| Compound | Space group | System | Functional | Remark | Result | experiment |
|---|---|---|---|---|---|---|
| Sr2MgO2Cl2 | I4/mmm | - | r²SCAN | - | net magnetization 0.00 μ_B/atom | - |
| CsNa3O4Ti | Cmcm, #63 | - | r²SCAN | - | atomic volume 16.2 A^3/atom | - |
| AuBaLa | P63mc, #186 | - | r2SCAN+rVV10 | - | net magnetization 0.08 μ_B/atom | - |
| BaHgO2 | R-3m, #166 | - | r²SCAN | - | density 6.44 g/cm³; energy above the convex hull of competing phases -171 meV per atom; cohesive energy (E_coh) 3.82 eV atom⁻¹ | - |
| Cd2F6Hg | I4/mmm, #139 | - | r2SCAN+rVV10 | - | E_form -2.23 eV atom⁻¹ | - |
| O6PbSnTi2 | R-3, #148 | - | r2SCAN+rVV10 | - | net magnetization 0.00 μ_B/atom | - |
| maslovite (BiPtTe) | - | (100) facet | r²SCAN | - | E_vac − E_F 4.41 eV | - |
| CaZnP2O7 | P21 | - | r2SCAN+rVV10 | - | density 3.20 g/cm³; energy above the convex hull of competing phases 60 meV per atom; cohesive energy (E_coh) 5.40 eV atom⁻¹ | - |
| Ga2S3 | I-4m2, #119 | - | HSE06+D3 | - | calculated minimum vertical gap between the valence and conduction bands 2.86 eV; density 3.63 g/cm³; energy above the convex hull of competing phases 119 meV per atom | Ga2S3 (monoclinic, Cc): band gap = 3.05 eV (single crystal, 300 K, thermoreflectance); Ga2S3 (α): density = 3.65 g/cm³ |
| RuRh5AsP2 | Imm2 | - | r²SCAN | - | atomic volume 14.4 A^3/atom | - |
| NdCuAl | P-62m | - | r²SCAN | - | atomic volume 20.4 A^3/atom | - |
| Cs2Nb2O5S(100) slab | P-1, #2 | - | r2SCAN+rVV10 | - | surface energy 0.36 J/m^2 | - |
| CaCdN | P4/nmm | - | r²SCAN | - | E_form -0.53 eV atom⁻¹ | - |
| GePt3 | R-3c, #167 | without spin polarization | r2SCAN+rVV10 | - | atomic volume 15.1 A^3/atom | - |
| GaN: the GaN(10−10) surface with 1 Mg and 1 O added, structure 6d2a5d | - | - | PBEsol | - | energy change from the start -1.09 eV | - |
| wurtzite AlSb | P63mc, #186 | - | r²SCAN | - | net magnetization 0.00 μ_B/atom | - |
| KLi2Bi | Fm-3m | - | HSE06+D3 | - | calculated minimum vertical gap between the valence and conduction bands 1.81 eV; density 4.95 g/cm³; energy above the convex hull of competing phases 45 meV per atom | - |
| BeCu2Se4Si | I-42m, #121 | - | HSE06 | - | calculated minimum vertical gap between the valence and conduction bands 1.75 eV | - |
| In2MgS4 | Fd-3m, #227 | - | r²SCAN | - | net magnetization 0.00 μ_B/atom | - |
| MgNa2S2 | P3m1, #156 | - | HSE06 | - | calculated minimum vertical gap between the valence and conduction bands 3.29 eV | - |
| L12 InLa3 | - | - | PBE | - | calculated E_gap 0.00 eV | band gap = 0 eV (a metal, no gap) |
| Ta2Si | I4/mcm | - | r2SCAN+rVV10 | - | atomic volume 15.9 A^3/atom | - |
| KLuS2 | R-3m, #166 | - | HSE06 | - | calculated minimum vertical gap between the valence and conduction bands 4.22 eV | - |
| Cs2O2Sn | P21/c, #14 | - | r2SCAN+rVV10 | - | calculated E_gap 1.83 eV | - |
| GaSe with an InSe content of 30% and cadmium doping of 10^16.3 cm⁻³, for a growth temperature of 575 °C and an anion share of 1 | - | - | r2SCAN | - | log10 of the hole concentration in cm⁻³ 16.23; acceptor binding energy 0.105 eV; supersaturation (μ − μ_sat) -0.131 eV | - |
| Al8CaRe4 | I4/mmm, #139 | - | r²SCAN | - | E_form -0.32 eV atom⁻¹ | - |
| Ra2BaTiO5 | P4/mmm | - | r²SCAN | - | atomic volume 17.5 A^3/atom | - |
| Dy2NiSi2 | Immm, #71 | - | r²SCAN | 4f moments left out | net magnetization 0.11 μ_B/atom | - |
| As2K3Sc | Ibam, #72 | - | r2SCAN+rVV10 | - | density 2.60 g/cm³; cohesive energy (E_coh) 3.06 eV atom⁻¹ | - |
| Au2Li2Na | P4/mbm, #127 | - | r²SCAN | - | atomic volume 17.2 A^3/atom | - |
| Zr6Nb2C7 | Fm-3m | - | r²SCAN | - | E_form -0.85 eV atom⁻¹ | - |
| Cu2Se2Tl(103) slab | I4/mmm, #139 | - | PBE | - | surface energy 0.20 J/m^2 | - |